PBEsol run on AsB2N (P-4m2), under biaxial strain of -1% in the (100) plane finished: calculated energy gap = 0.00 eV
r2SCAN run on hcp Hf (P63/mmc) finished: (ρλ)_ab = 15.16 10⁻¹⁶ Ω m², (ρλ)_c = 12.25 10⁻¹⁶ Ω m²
PBE run on GaN2Sc (P3m1), +3% biaxial strain parallel to (0001), zero out-of-plane strain finished: calculated energy gap = 1.58 eV
PBEsol run on BaGa2H2 (P-3m1) finished: volume = 16.6 Å3/atom [lab value: volume 17.40 Å³/atom (diffraction)]